CoPd2Ni3 (Amm2) | WC | D(E) averaged from about 0.2 eV below to about 0.2 eV above E_F: 1.380 states/eV per atom | spin polarization ratio near the Fermi energy: -76.45 % | maximum site-projected spin moment: 1.950 μ_B
rock-salt SrTe (Fm-3m), (110) slab, 11.7 Å thin film | HSE06@PBE | calculated band gap: 2.2 eV; vs lab value: bulk SrTe (Fm-3m): smallest direct gap = 3.6 eV (optical spectroscopy)
InCo (Pm-3m), (110) slab, 17.4 Å thin film | PBEsol | D(E) averaged from about 0.2 eV below to about 0.2 eV above E_F: 0.818 states/eV per atom | spin polarization ratio near the Fermi energy: -8.55 % | maximum site-projected spin moment: 0.285 μ_B
CdHgSTe (P3m1), (11-20) slab, 8.7 Å thin film | PBE (remark: doubtful: it includes the strain energy of another functional's geometry) | specific surface energy: 0.1 J m-2
NiCo2Si6 (Immm) | PBE | mean atomic volume: 13 Å³/atom
Au3CuSn4 (P-3m1), (10-10) slab, 7.4 Å thin film | MACE-MPA-0 (machine-learned potential) | specific surface energy: 0.5 J m-2
MoB4 (Immm), neutral point defect Va(B), 25-atom supercell | PBE (remark: doubtful: the average over energy may be far from the value at the Fermi level itself, and can even change the other way) | D(E) averaged from about 0.4 eV below to about 0.4 eV above E_F: 0.237 states/eV per atom
ZnNi2O4 (I41/a), point defect In(Zn), 1 of 4 replaced | PBEsol | D(E) averaged from about 0.4 eV below to about 0.4 eV above E_F: 0.517 states/eV per atom | spin polarization ratio near the Fermi energy: 82.63 % | net spin magnetic moment per cell: 8.949 μ_B | maximum site-projected spin moment: 0.902 μ_B
SnGe4Te5 (Cm) | mBJ | calculated largest spacing between adjacent energy levels near the Fermi level: 0.607 eV | calculated HOMO-LUMO energy gap ΔE_HL: 0.607 eV
W2MoSi6 (Fmmm), neutral point defect Va(Si) (next to 3 Mo, 5 Si and 2 W), vs. pure elements, 27 atoms/cell | PBE | formation energy: 2.7 eV
GeBi2S2Te2 (R3m), two-dimensional crystal, 1-layer | HSE06 (remark: doubtful: the step to a band edge, which was taken from another method's bands, may not hold here) | calculated band gap: 0.3 eV
CdPdO2 (Pmna), (110) slab, 5.3 Å thin film | LDA | electron affinity: 4.9 eV
ZrPtSi2 (Pmc21), (010) slab, 13.8 Å thin film | PBEsol | specific surface energy: 2.5 J m-2
AlVO4 (P63mc), point defect Pb(Al), 1 of 6 replaced | LDA | net spin magnetic moment per cell: 1 μ_B | maximum site-projected spin moment: 0.342 μ_B
Ni3Al4 (C2/m), (001) surface, 13.7 Å film | LDA (remark: doubtful: it includes the strain energy of another functional's geometry) | specific surface energy: 1.7 J m-2
InGa5Te5Se (Cm) | PBE+D3(BJ) | m_h* (harmonic average over directions): 0.335 m_0